formula & symmetry & case & method & remark & highest zone-center phonon [cm-1] & experiment \\
\hline
GaSnAgF$_6$ & P312 & at 20 GPa & DFT (PBEsol) & without LO-TO splitting & 567 & - \\
Cs2AgAlCl6 & Fm-3m & on the lattice of Cs2KAlCl6 & r2SCAN meta-GGA & without LO-TO splitting & 272 & - \\
wurtzite ZnO & P63mc & - & BLYP & without LO-TO splitting & 513 & highest zone-centre phonon = 552 cm⁻¹ (the silent B1 mode, at 10 K, by inelastic neutron scattering, on a single crystal) \\
Pt$_3$V$_5$ & P$\bar{4}$m2 & - & PET-MAD-S 1.6 (machine-learned potential) & without LO-TO splitting & 313 & - \\